First-principles data

Crystal, Symmetry, System, Theory, Remark, ω_max(Γ) [cm^-1], experimental value
tetragonal ordered Cd0.8Mg0.2Se, I-4m2, -, PBEsol+D3(BJ), without LO-TO splitting, 315, -
tetragonal Li4AsH, I41/a, "ε_[001] = -2.25%, uniaxial", r2SCAN+D3(BJ)-ATM, without LO-TO splitting, 963, -
wurtzite AlAs, P63mc, -, rSCAN, without LO-TO splitting, 367, "AlAs (zinc blende, F-43m): highest zone-centre phonon 363 cm⁻¹ (Raman)"
lonsdaleite Ge, -, -, DFT (LDA), without LO-TO splitting, 297, "highest zone-centre phonon 299 cm⁻¹ (4-layer polytype, powder, Raman)"